First-principles data

YFe8In4 (I4/mmm) / r2SCAN meta-GGA / largest atomic moment: 3.07 μB / magnetisation: 1.18 T / size of the spin polarisation at Fermi level: 20 % / lead of parallel spins over the best other order: 169 meV per magnetic atom
C2 Co1 Li2 O6 (#43) / r2SCAN meta-GGA / largest atomic moment: 2.53 μB / magnetisation: 0.00 T / lead of parallel spins over the best other order: -1 meV per magnetic atom
TlMnF6 (P-1) / r2SCAN+U / largest atomic moment: 3.29 μB / magnetisation: 0.00 T / lead of parallel spins over the best other order: -2 meV per magnetic atom
Ca3V2O7 (Cmc21) / HSE06 hybrid DFT (remark: the magnetic order is undecided) / largest atomic moment: 0.77 μB / magnetisation: 0.17 T
Fe1 Ir1 Mn2 P2 (#26) / r2SCAN meta-GGA / largest atomic moment: 3.71 μB / magnetisation: 0.00 T / size of the spin polarisation at Fermi level: 0.00 % / lead of parallel spins over the best other order: -9 meV per magnetic atom
R-manganese dioxide / r2SCAN meta-GGA / largest atomic moment: 2.46 μB / magnetisation: 0.00 T / lead of parallel spins over the best other order: -50 meV per magnetic atom; vs lab value: MnO2 (P42/mnm): ordered moment 2.34 μB (for Mn)
Mn3Pt7 (C2/m) / r2SCAN meta-GGA / largest atomic moment: 4.11 μB / magnetisation: 0.00 T / size of the spin polarisation at Fermi level: 0.00 % / lead of parallel spins over the best other order: -68 meV per magnetic atom
Al4 Co5 Mn1 (#123) / r2SCAN meta-GGA (remark: the magnetic order is undecided) / largest atomic moment: 3.17 μB / magnetisation: 0.49 T / size of the spin polarisation at Fermi level: 40 % / lead of parallel spins over the best other order: 0.0 meV per magnetic atom
Na₂Cu₂Si₄O₁₁·2H₂O (#2) / r2SCAN+rVV10 / largest atomic moment: 0.71 μB / magnetisation: 0.00 T / lead of parallel spins over the best other order: -13 meV per magnetic atom
Br5 Co1 K3 (#62) / r2SCAN+U+rVV10 / largest atomic moment: 2.57 μB / magnetisation: 0.00 T / lead of parallel spins over the best other order: -1 meV per magnetic atom
Mn2GaSi (I4mm) / r2SCAN meta-GGA / largest atomic moment: 2.74 μB / magnetisation: 0.10 T / size of the spin polarisation at Fermi level: 22 %
Fe4 Ni5 (#139) / r2SCAN meta-GGA / largest atomic moment: 2.96 μB / magnetisation: 1.73 T / size of the spin polarisation at Fermi level: 56 % / lead of parallel spins over the best other order: 17 meV per magnetic atom
La1 O6 Ru1 Sr1 Zn1 (#7) / r2SCAN+rVV10 / largest atomic moment: 1.55 μB / magnetisation: 0.00 T / lead of parallel spins over the best other order: -18 meV per magnetic atom
melilite-type Ba₂CuGe₂O₇ / r2SCAN+U / largest atomic moment: 0.72 μB / magnetisation: 0.00 T / lead of parallel spins over the best other order: -2 meV per magnetic atom
Al8 Fe4 Zr1 (#139) / r2SCAN meta-GGA / largest atomic moment: 1.88 μB / magnetisation: 0.404 T / size of the spin polarisation at Fermi level: 9 % / lead of parallel spins over the best other order: 14 meV per magnetic atom
Nb3Fe20B6 (Fm-3m) / r2SCAN meta-GGA / largest atomic moment: 2.47 μB / magnetisation: 1.60 T / size of the spin polarisation at Fermi level: 55 % / lead of parallel spins over the best other order: 152 meV per magnetic atom